Simulation summary

crystal; symmetry; system; experiment; functional; remark; result
Cs2AgBiBr6 double perovskite; -; (001) biaxial strain, ε = +0.5%; Cs2AgBiBr6 (double perovskite, Fm-3m): band gap 2.19 eV (earlier high-pressure experiment); hybrid DFT (HSE06); -; calculated energy band gap 2.21 eV
Ag3C3N3TeS2; Cm; -; -; hybrid DFT (HSE06); -; "maximum phonon frequency at Γ (simulation cell) 2271 cm⁻¹; formation energy referenced to the R3m phases of AgCNS and AgCNTe 3.410 meV per atom"
CaPdAgGa; R3m; -; -; hybrid DFT (HSE06); -; "near-Fermi-level density of states (DOS, window half-width ≈ 0.2 eV) 0.412 states/eV per atom; mean carrier speed at the Fermi energy 8.444 10⁵ m/s"
Y2NiCuC; P4/mmm; -; -; optB86b-vdW; -; near-Fermi-level density of states (DOS, window half-width ≈ 0.2 eV) 0.623 states/eV per atom
Li3SbSeS3; Cm; -; -; DFT (PBEsol); doubtful; electron effective mass m* 0.78 m0
H5NCl2; Imm2; -; -; r2SCAN+D4; -; electron effective mass m* 0.47 m0
HgZn4Se2Te3; R3m; -; -; r2SCAN+D4; -; calculated minimum direct energy gap 0.237 eV
BaSr3O4; Pm-3m; at 2 GPa; -; GLLB-SC; -; calculated minimum direct energy gap 5.342 eV